Computed values

Formula; Symmetry; Case; Method; Remark; Result; measured
WReO6; P4/mmm; at 3 GPa; PBEsol; -; "lattice constant a 5.325 Å; lattice constant c 3.764 Å; density 7.252 g/cm³; mean distance to the nearest neighbour 1.869 Å"; -
silica (SiO2); Pna2_1; +2.4% uniaxial strain along [001]; PBEsol; -; "lattice constant a 5.065 Å; lattice constant c 5.151 Å; density 2.178 g/cm³; mean distance to the nearest neighbour 1.629 Å; shortest distance from O to its first shell of neighbours 1.629 Å; longest distance from O to its first shell of neighbours 1.632 Å"; unstrained SiO2 (phase not stated): density 2.65 g/cm³ (crystalline)
CuInW2O8; P2; -; PBEsol; -; "lattice constant a 4.787 Å; lattice constant b 5.800 Å; lattice constant c 4.997 Å; density 8.069 g/cm³; mean distance to the nearest neighbour 1.902 Å; β of the conventional cell 91.24 °"; -
In3AlSb4; R3m; +4.5% biaxial strain in the (0001) plane; PBEsol; -; "lattice constant a 4.756 Å; lattice constant c 86.85 Å; density 5.027 g/cm³; mean distance to the nearest neighbour 2.793 Å; shortest distance from Sb to its first shell of neighbours 2.673 Å; longest distance from Sb to its first shell of neighbours 2.880 Å"; -
nevskite (bismuth monoselenide); -; +1% biaxial strain in the (0001) plane; PBE+D3(BJ); -; "lattice constant a 4.259 Å; lattice constant c 22.34 Å; density 8.172 g/cm³; mean distance to the nearest neighbour 2.941 Å; shortest distance from Se to its first shell of neighbours 2.878 Å; longest distance from Se to its first shell of neighbours 3.095 Å"; "unstrained BiSe (P-3m1): a = 5.99 Å (298 K); unstrained BiSe (hexagonal, P-3m1): density 8.4 g/cm³"
TiSi2C2Sn; P3m1; -; PBEsol; -; "lattice constant a 3.090 Å; lattice constant c 10.26 Å; density 4.832 g/cm³; mean distance to the nearest neighbour 2.066 Å; shortest distance from C to its first shell of neighbours 1.874 Å; longest distance from C to its first shell of neighbours 1.905 Å"; -
Cu3Au-type PtCu3; -; -; PBE; -; "lattice constant a 3.728 Å; density 12.36 g/cm³; mean distance to the nearest neighbour 2.636 Å"; a = 3.682 Å (ordered Cu3Au type)
monoclinic Ba2BiTaO6; -; -1.5% biaxial strain in the (100) plane; PBEsol; -; "lattice constant a 10.42 Å; lattice constant b 5.935 Å; lattice constant c 6.012 Å; density 8.222 g/cm³; mean distance to the nearest neighbour 2.154 Å; shortest distance from Bi to its first shell of neighbours 2.296 Å"; -
SnCdS2; P4mm; -; rev-vdW-DF2; -; "lattice constant a 5.030 Å; lattice constant c 3.856 Å; density 5.025 g/cm³; mean distance to the nearest neighbour 2.645 Å"; -
MoSb2; Pnnm; +1.6% biaxial strain in the (001) plane; PBEsol; -; "lattice constant a 6.392 Å; lattice constant b 6.977 Å; lattice constant c 3.016 Å; density 8.381 g/cm³; mean distance to the nearest neighbour 2.742 Å; shortest distance from Sb to its first shell of neighbours 2.742 Å"; -
Ba2ZrTiO6; P4/mmm; at 2 GPa; PBEsol; -; "lattice constant a 4.084 Å; lattice constant c 8.099 Å; density 6.266 g/cm³; mean distance to the nearest neighbour 2.164 Å; shortest distance from Ba to its first shell of neighbours 2.818 Å; longest distance from Ba to its first shell of neighbours 2.935 Å"; -
Sr2CrReO6; Fm-3m; -3% biaxial strain in the (111) plane; PBE; doubtful; "lattice constant a 7.785 Å; density 7.188 g/cm³; mean distance to the nearest neighbour 2.090 Å; shortest distance from O to its first shell of neighbours 1.935 Å; longest distance from O to its first shell of neighbours 1.957 Å; strain normal to the (111) plane 2.623 %"; unstrained Sr2CrReO6 (Fm-3m): a = 7.815 Å (powder, X-ray diffraction)
InVC2; R3m; +4.5% biaxial strain in the (11-20) plane; PBEsol; -; "lattice constant a 3.490 Å; lattice constant c 17.03 Å; density 5.494 g/cm³; mean distance to the nearest neighbour 1.966 Å; shortest distance from V to its first shell of neighbours 1.816 Å; longest distance from V to its first shell of neighbours 2.092 Å"; -
KIn2Ga; F-43m; -; PBEsol; -; "lattice constant a 7.433 Å; density 5.473 g/cm³; mean distance to the nearest neighbour 3.219 Å"; -
PbRu3O8; C2/m; -3% uniaxial strain along [001]; PBEsol; -; "lattice constant a 9.230 Å; lattice constant b 6.473 Å; lattice constant c 4.522 Å; density 7.848 g/cm³; mean distance to the nearest neighbour 1.953 Å; shortest distance from O to its first shell of neighbours 1.903 Å"; -
CaMnF4; I4/mcm; -; PBE; -; "lattice constant a 5.460 Å; lattice constant c 10.81 Å; density 3.526 g/cm³; mean distance to the nearest neighbour 2.135 Å; shortest distance from Mn to its first shell of neighbours 2.086 Å; longest distance from Mn to its first shell of neighbours 2.086 Å"; -